DFT results

When grattarolaite (Fe3O7P) (-0.75% equibiaxial strain in (0001)) is calculated with PBEsol (remark: not the ground state; without LO-TO splitting), the highest phonon wavenumber at q = 0 (without LO–TO splitting) is 1023 1/cm.
When orthorhombic Fe3Li4MoP4 [Amm2, orthorhombic] is calculated with SevenNet-l3i5 (machine-learned potential) (remark: without LO-TO splitting), the highest phonon wavenumber at q = 0 (without LO–TO splitting) is 419 1/cm.
We ran PET-OMat-S (machine-learned potential) on cubic AgCoCrFe [F-43m, cubic] (remark: without LO-TO splitting) and found that its highest phonon wavenumber at q = 0 (without LO–TO splitting) is 219 1/cm.
When monoclinic CoMoTi2 [P2/m, monoclinic] is calculated with EAM (force field) (remark: without LO-TO splitting), the highest phonon wavenumber at q = 0 (without LO–TO splitting) is 333 1/cm.
When tetragonal Cd2SSe [P4/mmm, tetragonal] is calculated with PBEsol+D3 (remark: without LO-TO splitting), the highest phonon wavenumber at q = 0 (without LO–TO splitting) is 221 1/cm.
When NbAs [I41md] (-1.5% uniaxial strain along [100]) is calculated with PET-OMat-S+D3(BJ) (machine-learned potential) (remark: without LO-TO splitting), the highest phonon wavenumber at q = 0 (without LO–TO splitting) is 292 1/cm. In the lab, NbAs (I41md) shows a highest zone-centre phonon of 268 cm⁻¹ (at room temperature, by Raman spectroscopy, on a single crystal).
We ran LDA on hexagonal B2NP [P-6m2, hexagonal] (remark: without LO-TO splitting) and found that its highest phonon wavenumber at q = 0 (without LO–TO splitting) is 1372 1/cm.
We ran CHGNet 0.3.0 (machine-learned potential) on tetragonal HfO4Zr [P-4m2, tetragonal] (at 4 GPa) (remark: without LO-TO splitting) and found that its highest phonon wavenumber at q = 0 (without LO–TO splitting) is 632 1/cm.
When orthorhombic BaO6SnSrZr [Pmmm, orthorhombic] is calculated with SevenNet-0 (machine-learned potential) (remark: without LO-TO splitting), the highest phonon wavenumber at q = 0 (without LO–TO splitting) is 742 1/cm.
When tetragonal Al2InSb3 [I-4m2, tetragonal] is calculated with PET-MAD-S 1.6+D3(BJ) (machine-learned potential) (remark: without LO-TO splitting), the highest phonon wavenumber at q = 0 (without LO–TO splitting) is 327 1/cm.
When WMoSTe3 [P3m1] (+2.4% shear strain between [11-20] and [0001]) is calculated with rVV10 (remark: without LO-TO splitting), the highest phonon wavenumber at q = 0 (without LO–TO splitting) is 360 1/cm.
We ran PBEsol on cubic AuZn [Fd-3m, cubic] (remark: without LO-TO splitting) and found that its highest phonon wavenumber at q = 0 (without LO–TO splitting) is 146 1/cm.
We ran PBEsol on tetragonal F2NbTe [P4/mmm, tetragonal] (+2.4% equibiaxial strain in (001)) (remark: without LO-TO splitting) and found that its highest phonon wavenumber at q = 0 (without LO–TO splitting) is 430 1/cm.
We ran SevenNet-l3i5 (machine-learned potential) on hexagonal AlO4RbSi [P6_3, hexagonal] (remark: without LO-TO splitting) and found that its highest phonon wavenumber at q = 0 (without LO–TO splitting) is 1059 1/cm.
We ran GFN1-xTB (tight binding) on orthorhombic AlB3N3P [Pmm2, orthorhombic] (remark: without LO-TO splitting) and found that its highest phonon wavenumber at q = 0 (without LO–TO splitting) is 1195 1/cm.
When ScAl3O6 [R3] (+3.6% uniaxial strain along [0001], other dimensions held) is calculated with MACE-MPA-0 (machine-learned potential) (remark: without LO-TO splitting), the highest phonon wavenumber at q = 0 (without LO–TO splitting) is 668 1/cm.
We ran PBEsol on rhombohedral AsAu3S3 [R3c, rhombohedral] (remark: without LO-TO splitting) and found that its highest phonon wavenumber at q = 0 (without LO–TO splitting) is 366 1/cm.
We ran WC on cubic BrCs2I [Fm-3m, cubic] (remark: without LO-TO splitting) and found that its highest phonon wavenumber at q = 0 (without LO–TO splitting) is 75 1/cm.
When C54-Si2Ti (at 3 GPa) is calculated with PBEsol (remark: without LO-TO splitting), the highest phonon wavenumber at q = 0 (without LO–TO splitting) is 454 1/cm.
We ran r2SCAN on tetragonal GeN8Si5 [I-4, tetragonal] (+4.5% biaxial strain in (100), no Poisson relaxation) (remark: without LO-TO splitting) and found that its highest phonon wavenumber at q = 0 (without LO–TO splitting) is 857 1/cm.
We ran LDA on trigonal GeSeSn2Te2 [P-3m1, trigonal] (remark: without LO-TO splitting) and found that its highest phonon wavenumber at q = 0 (without LO–TO splitting) is 164 1/cm.
We ran GFN1-xTB (tight binding) on rhombohedral AsBiIn4P2 [R3m, rhombohedral] (remark: without LO-TO splitting) and found that its highest phonon wavenumber at q = 0 (without LO–TO splitting) is 319 1/cm.
When antifluorite Li2S (+2.4% equibiaxial strain in (110)) is calculated with PBE (remark: without LO-TO splitting), the highest phonon wavenumber at q = 0 (without LO–TO splitting) is 369 1/cm. In experiments on unstrained Li2S (Fm-3m), the highest zone-centre phonon is 373 cm⁻¹ (powder, Raman spectroscopy).
When Cu2GaBS4 [I-4] is calculated with MACE-MPA-0+D3(BJ) (machine-learned potential) (remark: without LO-TO splitting), the highest phonon wavenumber at q = 0 (without LO–TO splitting) is 567 1/cm.